MACE-MPA-0 (machine-learned potential) run on cubic perovskite CsCdF3 (Pm-3m) finished: atomic volume = 19.1 Å³/atom
PET-OMat-S (machine-learned potential) run on tetragonal AlIn2N5Sc2 (I4mm) finished: atomic volume = 11.7 Å³/atom
PBEsol run on monoclinic As3O8Y (Cm) finished: atomic volume = 11.0 Å³/atom
PET-OMAD-S (machine-learned potential) run on tetragonal BiPb (P4/mmm), -2% biaxial strain parallel to (110) finished: atomic volume = 30.0 Å³/atom
PET-OMat-S (machine-learned potential) run on W3Mo5N8 (Pm) finished: atomic volume = 10.1 Å³/atom
revPBE run on tetragonal CsO2 finished: atomic volume = 26.4 Å³/atom [experiment: volume = 24.55 Å³/atom (diffraction)]
PBEsol run on monoclinic InN6Sc2Y3 (Cm) finished: atomic volume = 13.0 Å³/atom
SevenNet-0 (machine-learned potential) run on cubic AsCu4P3Zn4 (P-43m) finished: atomic volume = 15.6 Å³/atom
PBEsol run on orthorhombic CdMgO4Zn2 (Amm2) finished: atomic volume = 13.5 Å³/atom
GFN1-xTB (tight binding) run on monoclinic MoS3Ti (P2_1/m), -2.25% biaxial strain parallel to (001) (remark: doubtful: it relaxed to a cell whose proportions differ from the given one's by over 8%) finished: atomic volume = 17.9 Å³/atom
PET-MAD-S 1.6 (machine-learned potential) run on monoclinic C2GePb3 (P2_1) finished: atomic volume = 22.7 Å³/atom
PET-OMat-S (machine-learned potential) run on tetragonal ordered Ta0.5Nb0.5C (P4/mmm) finished: atomic volume = 11.3 Å³/atom
PET-OMat-S (machine-learned potential) run on tetragonal Ag2Al9Cu (P4/mmm) finished: atomic volume = 16.3 Å³/atom
r2SCAN run on monoclinic C5Ge3Si8 (Cm), under uniaxial strain of +1.2% in the [001] direction finished: atomic volume = 13.8 Å³/atom
MACE-MPA-0 (machine-learned potential) run on TiMoSi2 (Pmm2) (remark: doubtful: it relaxed to a cell whose proportions differ from the given one's by over 8%) finished: atomic volume = 14.3 Å³/atom
PBE run on tetragonal Fe3La4Sb8 (P-4m2) finished: atomic volume = 26.7 Å³/atom
PET-OMat-S (machine-learned potential) run on rhombohedral ordered AgCl0.5Br0.5 (R-3m), +1.5% biaxial strain parallel to (0001) finished: atomic volume = 23.7 Å³/atom
SevenNet-0 (machine-learned potential) run on rhombohedral Li2Na2NbO12Ta3 (R3) finished: atomic volume = 11.8 Å³/atom
PET-OMat-S+D3(BJ) (machine-learned potential) run on BaSrTi2O6 (Fm-3m), +1.5% biaxial strain in the (110) plane finished: atomic volume = 12.7 Å³/atom
PBE run on V5CoAs3 (P63/mcm) finished: atomic volume = 13.4 Å³/atom
PBE run on monoclinic FeNiP (Pm), -1% biaxial strain parallel to (010) finished: atomic volume = 11.0 Å³/atom
PBEsol run on rhombohedral C5TaTi4 (R-3m), under uniaxial strain of +3% in the [0001] direction finished: atomic volume = 10.3 Å³/atom
PBEsol run on WMo (Ama2), +2.4% biaxial strain in the (010) plane finished: atomic volume = 16.2 Å³/atom
PET-OMAD-S (machine-learned potential) run on SiGe (P3m1), +1.5% biaxial strain in the (0001) plane finished: atomic volume = 21.7 Å³/atom